DFT results

- L1₁-ordered PtCu: PET-OMAD-S (machine-learned potential) atomic volume 13.4 Å3/atom
- TiPtSi (F-43m): PET-OMat-S (machine-learned potential) atomic volume 17.1 Å3/atom
- B2 MgPd: RPBE atomic volume 16.7 Å3/atom; vs lab value: volume = 15.19 Å³/atom (diffraction)
- NaLi3 (Fm-3m): DFT (PBEsol) atomic volume 24.3 Å3/atom
- carbon (C) (R-3m), -1.2% biaxial strain in the (0001) plane: GFN1-xTB (tight binding) atomic volume 8.4 Å3/atom; vs lab value: unstrained C (Fd-3m): volume = 5.67 Å³/atom (283 K, diffraction)
- hexagonal close-packed lithium: DFT (PBEsol) atomic volume 20.2 Å3/atom; vs lab value: volume = 21.34 Å³/atom (78 K, diffraction)
- TaV2 Laves phase (Fd-3m): DFT (r2SCAN) atomic volume 14.9 Å3/atom; vs lab value: volume = 15.29 Å³/atom (diffraction)
- TiV2CN2 (P-6m2): DFT (r2SCAN) (remark: doubtful) atomic volume 9.2 Å3/atom